DFT results

According to MACE-MPA-0 (machine-learned potential), AgCuSn (space group P3m1, #156) (remark: without LO-TO splitting) has a highest Γ-point phonon frequency of 160 cm-1.

At the MACE-MPA-0 (machine-learned potential) level, La₂YLuO₆ (space group Pm, #6) (remark: without LO-TO splitting) shows a highest Γ-point phonon frequency of 524 cm-1.

At the revPBE level, cuprite (dicopper oxide) (+4.5% [001]/[110] shear strain) (remark: without LO-TO splitting) shows a highest Γ-point phonon frequency of 598 cm-1. Experimentally, unstrained Cu2O (cuprite, Pn-3m) has a highest zone-centre phonon of 605 cm⁻¹ (single crystal, infrared reflectance with Kramers-Kronig transformation).

At the PBE+D3(BJ) level, ordered In₀.₅Ga₀.₅Se (space group R3m, #160) (remark: without LO-TO splitting) shows a highest Γ-point phonon frequency of 263 cm-1.

At the PBE+D3(BJ) level, portlandite (CaH₂O₂) (+4.5% biaxial strain in (0001), no Poisson relaxation) (remark: without LO-TO splitting) shows a highest Γ-point phonon frequency of 3712 cm-1. In the lab, unstrained CaH2O2 (portlandite, P-3m1) shows a highest zone-centre phonon of 3637 cm⁻¹ (powder, FTIR).

According to MACE-MPA-0 (machine-learned potential), Pb₂Zr₇O₁₆ (space group R3̄, #148) (remark: without LO-TO splitting) has a highest Γ-point phonon frequency of 713 cm-1.

At the PBEsol level, BST50 (space group Cm, #8) (ε_biax = +3% in the (001) plane) (remark: without LO-TO splitting) shows a highest Γ-point phonon frequency of 740 cm-1.

According to SevenNet-l3i5 (machine-learned potential), BiAlO₂Te (space group I4mm, #107) (remark: without LO-TO splitting) has a highest Γ-point phonon frequency of 564 cm-1.

According to MACE-MPA-0 (machine-learned potential), CaCuOTe (space group Pmmm, #47) (remark: without LO-TO splitting) has a highest Γ-point phonon frequency of 345 cm-1.

According to PBE+rVV10L, cubic perovskite lead zirconium oxide (remark: without LO-TO splitting) has a highest Γ-point phonon frequency of 537 cm-1.

According to PBEsol, L10 PdNi (space group P4/mmm, #123) (remark: without LO-TO splitting) has a highest Γ-point phonon frequency of 256 cm-1.

At the PBEsol level, InGa₂AlP₄ (space group P4̄m2, #115) (+3% [001] uniaxial strain) (remark: without LO-TO splitting) shows a highest Γ-point phonon frequency of 438 cm-1.